1. KAsSe2 (Cc): HSE06 calculated band gap 2.49 eV
2. AgBiTeI2 (P3m1): HSE06 calculated band gap 1.03 eV
3. ordered Cs0.5K0.5H (I4_1/amd): HSE06 calculated band gap 3.65 eV
4. Cu5K4O10 (Fmmm): r2SCAN calculated band gap 0.00 eV
5. Zn14Rh3La2 (R-3m): r2SCAN calculated band gap 0.00 eV
6. Cu2SiS3 (Cmc2_1): HSE06 calculated band gap 2.38 eV [observed: Cu2SiS3 (Cc): band gap 2.56 eV (powder)]
7. U2PS (R-3m): r2SCAN calculated band gap 0.00 eV
8. PbGeTeS (P21/m): PBE calculated band gap 0.24 eV
9. CeV2O7 (Cmc21): r2SCAN+U calculated band gap 1.77 eV
10. Ca4LiB3N6 (Im-3m): HSE06 calculated band gap 3.35 eV
11. magnesium orthosilicate (Cmc2_1): r2SCAN0 calculated band gap 8.35 eV [observed: Mg2SiO4 (forsterite, Pnma): band gap 8.4 eV (single crystal)]
12. Pa2O (I4_1/amd): r2SCAN calculated band gap 0.00 eV
13. Al3NiSc3Si2 (P-62m): r2SCAN calculated band gap 0.00 eV
14. TaCsS3 (Cmc2_1): HSE06 calculated band gap 1.26 eV
15. KI2 (I4/mmm): HSE06 calculated band gap 1.99 eV
16. NiTeI (P4_2/mmc): r2SCAN calculated band gap 0.00 eV